Calculated properties

Q: What does r2SCAN+rVV10 give for ZnBiO2Cl in P2_1/m?
A: The electron DOS mass is 1.66 mₑ, the electron effective mass in the lightest direction is 0.66 mₑ, the effective electron mass mn* in the direction of largest mass is 2.29 mₑ, the vertical energy gap from the conduction band edge to the next band up is 0.63 eV, the DOS effective mass md* for holes is 3.82 mₑ and the hole effective mass in the lightest direction is 0.96 mₑ.

Task: estimate the RPBE result for NaMoO2(PO4) in Fddd (compare: structure).
Answer: volume calculated with the RPBE functional 15.66 Å³/atom and RPBE formation energy -1.966 eV atom⁻¹
Experiment gives NaMoO2(PO4) (P21/c) a volume of 12.76 Å³/atom (diffraction).

Task: estimate the VASP (PBEsol) result for +0.42%-strained Si with Ga concentration 1.5×10¹³ cm⁻³ (remark: the next with an even envelope).
Answer: energy gap to the next level 28.3 meV

Task: estimate the VASP (PBEsol with hybrid band edges) result for In-doped Si (10^17.25 cm⁻³) grown at 1160 °C.
Answer: log₁₀ of the valence-band hole concentration in cm⁻³ 17.05, log₁₀ of the charge carried by compensating defects in e per cm³ 12.73 and log10 of the solid solubility limit in atoms/cm³ 17.52

Task: estimate the VASP (mBJ) result for Al3InP4 (thickness 1.25 um, dopant conc. 1E+15 cm-3) (remark: an upper limit).
Answer: decimal logarithm of the current density due to tunnelling at breakdown -20 A/cm²

Task: estimate the DFT (r2SCAN) result for Be3Cu2Ni in P-3m1.
Answer: V/N 9.3 Å³/atom

Q: What does DFT (r2SCAN) give for HfSi3 in Cmcm?
A: The V/N is 16.1 Å³/atom.

Task: estimate the r2SCAN+U ΔSCF, scaled to measurement result for CaKP in Pnma.
Answer: energy of the first 4f → 5d absorption band of Eu²⁺ 2.14 eV and spectral position of the Eu(II) 5d-4f emission 1.84 eV

Q: What does our DFT code (PBEsol) give for Cu: the Cu(100) surface with 2 Cu and 1 Si added, structure 3d49b8?
A: The E − E_initial is -0.81 eV.

Task: estimate the VASP (PBEsol with hybrid band edges) result for Ge, doped with 10^19 cm⁻³ Ga, grown at 700 °C.
Answer: log₁₀ of the valence-band hole concentration in cm⁻³ 19.00, log10 of the solid solubility limit in atoms/cm³ 20.49 and supersaturation (μ − μ_sat) -0.721 eV

Task: estimate the DFT (r2SCAN) result for TcMoP in P-62m.
Answer: magnetic moment 0.00 μB/atom

Q: What does r2SCAN+rVV10 give for the (0 1 2) surface of SnBaS3 in Pnma?
A: The surface formation energy is 0.59 J m⁻².